Computed values

## UWN₄ [No. 123], +1% biaxial strain in the (001) plane
r2SCAN results
lattice parameter a: 3.632 angstrom
c-axis lattice parameter: 5.041 angstrom
volumetric mass density: 11.94 g/cc
nearest-neighbor distance averaged over all atoms: 2.187 angstrom
shortest bond length from N to its first coordination sphere: 2.174 angstrom
first-shell N bond distance (max.): 2.648 angstrom

## Fe₅RuPd₄ [No. 65], -2% biaxial strain in the (100) plane
PBEsol results
lattice parameter a: 3.848 angstrom
lattice parameter b: 18.39 angstrom
c-axis lattice parameter: 3.594 angstrom
volumetric mass density: 10.52 g/cc
nearest-neighbor distance averaged over all atoms: 2.557 angstrom
shortest bond length from Fe to its first coordination sphere: 2.523 angstrom

## ZrTiSi [No. 139]
r2SCAN results
lattice parameter a: 3.779 angstrom
c-axis lattice parameter: 14.76 angstrom
volumetric mass density: 5.267 g/cc
nearest-neighbor distance averaged over all atoms: 2.711 angstrom

## Cs₃AuGe₄ [No. 59], -1.2% biaxial strain in the (001) plane
r2SCAN results
lattice parameter a: 7.173 angstrom
lattice parameter b: 12.99 angstrom
c-axis lattice parameter: 6.178 angstrom
volumetric mass density: 5.112 g/cc
nearest-neighbor distance averaged over all atoms: 2.954 angstrom
shortest bond length from Ge to its first coordination sphere: 2.543 angstrom
experiment: Cs3AuGe4 (Pmmn): a = 7.179, b = 12.993, c = 6.122 Å (diffraction, on the paper's own axes)

## Ba₂FePbO₆ [No. 225]
r2SCAN results
remark: not the ground state
lattice parameter a: 8.215 angstrom
volumetric mass density: 7.591 g/cc
nearest-neighbor distance averaged over all atoms: 2.151 angstrom
shortest bond length from Pb to its first coordination sphere: 2.176 angstrom
first-shell Pb bond distance (max.): 2.176 angstrom

## InGa₂BSb₄ [No. 160], at 2 GPa
r2SCAN results
lattice parameter a: 4.206 angstrom
c-axis lattice parameter: 41.90 angstrom
volumetric mass density: 5.838 g/cc
nearest-neighbor distance averaged over all atoms: 2.519 angstrom
shortest bond length from In to its first coordination sphere: 2.711 angstrom
first-shell In bond distance (max.): 2.775 angstrom

## Ta₂WB₆ [No. 166], +2% uniaxial strain along [11-20]
r2SCAN results
lattice parameter a: 5.322 angstrom
c-axis lattice parameter: 9.935 angstrom
volumetric mass density: 12.35 g/cc
nearest-neighbor distance averaged over all atoms: 1.969 angstrom
shortest bond length from W to its first coordination sphere: 2.421 angstrom
first-shell W bond distance (max.): 2.442 angstrom

## IrCu6 [R-3m], +0.5% uniaxial strain along [0001]
r2SCAN results
lattice parameter a: 4.075 angstrom
c-axis lattice parameter: 17.60 angstrom
volumetric mass density: 11.29 g/cc
nearest-neighbor distance averaged over all atoms: 2.440 angstrom
shortest bond length from Ir to its first coordination sphere: 2.524 angstrom
first-shell Ir bond distance (max.): 2.859 angstrom

## TiTaCo [Fmmm]
r2SCAN results
lattice parameter a: 5.038 angstrom
lattice parameter b: 8.413 angstrom
c-axis lattice parameter: 8.471 angstrom
volumetric mass density: 10.65 g/cc
nearest-neighbor distance averaged over all atoms: 2.547 angstrom
shortest bond length from Co to its first coordination sphere: 2.519 angstrom

## Pt4AuNi5 [P4/mmm], spins ferromagnetic
PBEsol results
lattice parameter a: 2.696 angstrom
c-axis lattice parameter: 17.89 angstrom
volumetric mass density: 16.22 g/cc
nearest-neighbor distance averaged over all atoms: 2.604 angstrom

## Ti2InN [P63/mmc], +1.6% biaxial strain in the (10-10) plane
r2SCAN results
lattice parameter a: 3.064 angstrom
c-axis lattice parameter: 14.26 angstrom
volumetric mass density: 6.352 g/cc
nearest-neighbor distance averaged over all atoms: 2.323 angstrom
shortest bond length from Ti to its first coordination sphere: 2.093 angstrom
first-shell Ti bond distance (max.): 2.117 angstrom
experiment: unstrained Ti2InN (P63/mmc): density 6.54 g/cm³ (theoretical density from lattice parameters); unstrained Ti2InN (hexagonal, P63/mmc): a = 3.07, c = 13.97 Å

## beta-Al2TiO5 [Cmcm], +1.2% biaxial strain in the (001) plane
r2SCAN results
lattice parameter a: 3.639 angstrom
lattice parameter b: 9.461 angstrom
c-axis lattice parameter: 9.576 angstrom
volumetric mass density: 3.664 g/cc
nearest-neighbor distance averaged over all atoms: 1.867 angstrom
shortest bond length from O to its first coordination sphere: 1.843 angstrom
experiment: Al2TiO5 (orthorhombic pseudobrookite type, Cmcm): a = 3.593, b = 9.431, c = 9.637 Å (powder, 300 K, Cmcm setting, time-of-flight neutron diffraction, on the paper's own axes); unstrained Al2TiO5 (orthorhombic, Cmcm): density 3.67 g/cm³ (298 K)